DFT results

compound, symmetry, method, calculated Eg [eV], experimental value
Ba(IO3)2, "R3, No. 146", HSE06, 3.7, -
BaBi2MgO6, "R3, No. 146", HSE06, 2.8, -
NbZnSb, "P4/nmm, No. 129", r2SCAN+rVV10, 0.0, -
KAlHF3, "Pmmm, No. 47", HSE06, 8.0, -
Rb2MgCl4, I4/mmm, r2SCAN+rVV10, 5.7, -
vacancy-ordered double perovskite Cs2ZrCl6, -, HSE06, 5.0, "Cs2ZrCl6 (Fm-3m): optical gap 4.77 eV (nanostructure, UV-visible absorption onset)"
AgMgAuO4, "Imma, No. 74", HSE06, 2.0, -
Nb3Pt, "Cm, No. 8", r2SCAN, 0.0, "Nb3Pt (A15, Pm-3n): band gap 0 eV (a metal, no gap)"
Cu2SiSe3, Cc, HSE06, 1.4, -
LuYS3, "Imm2, No. 44", HSE06, 2.5, -
AgNbO3, "Pmc21, No. 26", HSE06, 3.2, AgNbO3 (perovskite): band gap 2.7 eV (approximate value)
SiN2, "Pa-3, No. 205", HSE06, 6.7, -